Calculated properties

[DFT (PBEsol)] CrTiCN [Cm], +2.4% biaxial strain in the (001) plane: unit cell dimension a = 5.183 angstrom, lattice constant b = 3.062 angstrom, unit-cell parameter c = 4.997 angstrom, volumetric mass density = 5.634 g/cm^3, average nearest-neighbor distance = 2.079 angstrom, d_min(Cr–first shell) = 2.052 angstrom
[PET-MAD-S 1.6+D3(BJ) (machine-learned potential)] PbSi2C3 [No. 44], +1.6% [010] uniaxial strain: lowest zone-center optical phonon frequency (negative if imaginary) = 156.0 cm^-1
[TPSS] ordered CGe0.5Si0.5 [No. 12]: DOS near E_F (about ±0.2 eV) = 0.160 states/eV per atom
[DFT (r2SCAN)] B2 TiPt [No. 221], at 9 GPa: volume = 15.2 Å^3/atom [observed: TiPt (Pm-3m) at ambient pressure: volume = 16.26 Å³/atom (diffraction)]